{"compound": "Li6NI3", "space_group": "#87", "method": "PET-OMat-S (machine-learned potential)", "lowest optical phonon at the zone centre (negative if imaginary) [cm⁻¹]": -78.17}
{"compound": "orthorhombic NaH2N", "system": "+1.5% uniaxial strain along [001]", "method": "PBEsol", "lowest optical phonon at the zone centre (negative if imaginary) [cm⁻¹]": -41.02, "mean electronic relative permittivity": 2.635, "long-wavelength refractive index (mean over directions)": 1.623}
{"compound": "MoCoSi", "space_group": "#216", "method": "LDA", "remark": "doubtful: the smearing may have much effect on the result", "net moment [μB/atom]": 0.00}
{"compound": "AgAlTe2O8", "space_group": "#13", "method": "PBEsol", "volume [Å³/atom]": 11.6}
{"compound": "Ga5AlN6", "space_group": "R3", "method": "MACE-MPA-0 (machine-learned potential)", "elastic constant C44 [GPa]": 84.76, "Poisson's ratio (Hill average)": 0.234, "Vickers hardness (empirical estimate) [GPa]": 15.50, "longitudinal speed of sound in a polycrystal [km/s]": 7.315, "transverse speed of sound in a polycrystal [km/s]": 4.312, "elastic Debye temperature [K]": 629.8}
{"compound": "ZrPt3Si3Ge", "space_group": "Pm", "method": "PET-OMAD-S (machine-learned potential)", "bulk modulus [GPa]": 150}
{"compound": "monoclinic HfO2", "space_group": "P21/c", "system": "-1% biaxial strain in the (001) plane", "method": "PW91", "energy relative to the unstrained cell [meV/atom]": 2.756, "mean in-plane stress, positive in tension [GPa]": -3.781}
{"compound": "W7Co", "space_group": "#229", "method": "EAM (force field)", "longitudinal speed of sound in a polycrystal [km/s]": 5.035, "transverse speed of sound in a polycrystal [km/s]": 2.786, "elastic Debye temperature [K]": 370.2}
{"compound": "Sn4S5Se3", "space_group": "Cm", "system": "-2.4% uniaxial strain along [010]", "method": "PET-OMat-S (machine-learned potential)", "volume [Å³/atom]": 25.2}
{"compound": "cubic perovskite PbSnO3", "method": "PBE", "lattice constant a [Å]": 4.115, "density [g/cm³]": 8.912, "mean distance to the nearest neighbour [Å]": 2.228, "shortest distance from Sn to its first shell of neighbours [Å]": 2.057, "longest distance from Sn to its first shell of neighbours [Å]": 2.057, "measured": "PbSnO3 (phase not stated): density = 8.1 g/cm³"}
{"compound": "SrCaSn2O6", "space_group": "#123", "method": "PBEsol+U", "calculated band gap [eV]": 1.08}
{"compound": "high quartz (SiO2)", "system": "-1.2% uniaxial strain along [1-100]", "method": "HSE06@PBE", "calculated smallest direct gap [eV]": 7.552, "measured": "unstrained SiO2 (P42/mnm): optical gap = 8.75 eV (single crystal, 290 K, optical absorption threshold)"}
{"compound": "La2GaAlS6", "space_group": "#12", "method": "PBE", "energy of formation [eV/atom]": -1.44}
{"compound": "rock-salt TaC", "space_group": "#225", "method": "PET-OMAD-S (machine-learned potential)", "shear modulus (Hill average) [GPa]": 156.3, "Young's modulus (Hill average) [GPa]": 400.9, "elastic constant C11 [GPa]": 663.3, "elastic constant C12 [GPa]": 129.3, "elastic constant C44 [GPa]": 107.5, "Poisson's ratio (Hill average)": 0.282, "measured": "shear modulus = 216 GPa (room-temperature experiment of Brown et al. 1966), Young's modulus = 560 GPa, C11 = 595 GPa (B1, single crystal, ultrasonics), C12 = 150 GPa (B1, single crystal, neutron data), C44 = 190 GPa (B1, single crystal, neutron data), Poisson's ratio = 0.24 (298 K)"}
{"compound": "hexagonal Ni2In", "system": "at 6 GPa", "method": "PET-MAD-S 1.6 (machine-learned potential)", "volume [Å³/atom]": 13.1, "measured": "Ni2In (P63/mmc) at ambient pressure: volume = 12.97 Å³/atom (diffraction)"}
{"compound": "PbGa2O4", "space_group": "#9", "system": "+0.75% biaxial strain in the (001) plane", "method": "LDA", "energy relative to the unstrained cell [meV/atom]": 0.747, "mean in-plane stress, positive in tension [GPa]": 1.089}
{"compound": "RhPd2", "space_group": "#12", "system": "-2.25% uniaxial strain along [100]", "method": "PBE", "calculated band gap [eV]": 0.00}
{"compound": "Mg6ZnS7", "space_group": "#166", "method": "PBEsol", "mean electron mass [m_e]": 0.40}
{"compound": "WMo", "space_group": "R3", "method": "PBE", "volume [Å³/atom]": 16.2}
{"compound": "LaAlSi", "space_group": "#109", "system": "+1.2% biaxial strain in the (001) plane", "method": "LDA", "lattice constant a [Å]": 4.295, "lattice constant c [Å]": 14.44, "density [g/cm³]": 4.838, "mean distance to the nearest neighbour [Å]": 2.684, "shortest distance from La to its first shell of neighbours [Å]": 3.216, "longest distance from La to its first shell of neighbours [Å]": 3.271, "measured": "unstrained LaAlSi (I41md): a = 4.306, c = 14.664 Å (single crystal, 150 K, single-crystal X-ray diffraction)"}
{"compound": "CeRh2P2", "space_group": "#129", "method": "PBE", "calculated band gap [eV]": 0.00}
{"compound": "Ba3MgNb2O9", "space_group": "P-3m1", "system": "at 10 GPa", "method": "r²SCAN", "mean electron mass [m_e]": 0.74}
{"compound": "zinc-blende Si0.5Ge0.5", "space_group": "#216", "method": "revPBE", "remark": "doubtful: it includes the strain energy of another functional's geometry", "energy relative to the Cm structure [meV/atom]": 8.69}
{"compound": "Au4In7Sb", "space_group": "#38", "method": "PBEsol", "lattice constant a [Å]": 4.642, "lattice constant b [Å]": 9.307, "lattice constant c [Å]": 13.07, "density [g/cm³]": 10.07, "mean distance to the nearest neighbour [Å]": 2.822, "shortest distance from Sb to its first shell of neighbours [Å]": 2.849}